| compound | space group | system | theory | remark | result | lab value |
|---|---|---|---|---|---|---|
| Pb2MgCdSn2Se6 | C2 | ε_biax = -1.5% in the (010) plane | PET-OMat-S (machine-learned potential) | - | average volume per atom 26.4 A^3/atom | - |
| ordered In0.5Al0.5Se | I-42d | at 2 GPa | WC | - | electron band mass 0.30 m₀ | - |
| PbGa2 | I4/mmm | - | r2SCAN meta-GGA | - | C33 57.58 GPa; C44 4.20 GPa; ν (Hill average) 0.455; speed of sound (longitudinal, polycrystalline) 2.533 km/s; transverse elastic wave velocity in the polycrystal 0.729 km/s; θ_D from the mean sound velocity 87.19 K | - |
| 2H-niobium(IV) selenide | - | uniaxial [11-20] strain of +1% | HSE06+D3(BJ) | - | average volume per atom 20.7 A^3/atom | unstrained NbSe2 (P63/mmc): volume 21.44 Å³/atom (diffraction) |
| In2Hf2O7 | C2/m | - | MACE-MPA-0 (machine-learned potential) | - | formation energy per atom -2.68 eV/atom | - |
| VSb3S8 | R-3m | - | rev-vdW-DF2 | - | average volume per atom 22.6 A^3/atom | - |
| CrFe5Cu2 | I4/mmm | - | PBEsol+SOC | doubtful | D(E) averaged from about 0.2 eV below to about 0.2 eV above E_F 0.943 states/eV per atom; largest atomic spin magnetic moment 1.863 μ_B; magnitude of the largest atomic orbital magnetic moment 0.047 μ_B | - |
| Al7P2As3Bi2 | R3m | ε_biax = -0.8% in the (0001) plane | SG4 | - | D(E) averaged from about 0.4 eV below to about 0.4 eV above E_F 0.110 states/eV per atom; strain energy 1.340 meV per atom; mean biaxial stress (tension positive) -1.022 GPa | - |
| Sr8SnPbO12 | R-3 | -1% uniaxial strain along [11-20] | r2SCAN meta-GGA | - | average volume per atom 15.8 A^3/atom | - |
| Ti2Ru4Ni2Al3Si | I4mm | -3% biaxial strain in the (001) plane, other dimensions held | r2SCAN meta-GGA | - | D(E) averaged from about 0.4 eV below to about 0.4 eV above E_F 0.346 states/eV per atom; strain energy 42.06 meV per atom; mean biaxial stress (tension positive) -17.81 GPa | - |
| CaLiSb2 | I4/mmm | fixed CaMgSb2 cell | DFT (PBEsol) | - | mean nearest-neighbour distance 2.997 Å; mean distance between the lithium site and the 8 closest atoms 2.952 Å | - |
| AgCd2AlSe4 | P1 | P1 order with 54% unlike pairs | HSE06 hybrid DFT | - | formation energy per atom -0.70 eV/atom | - |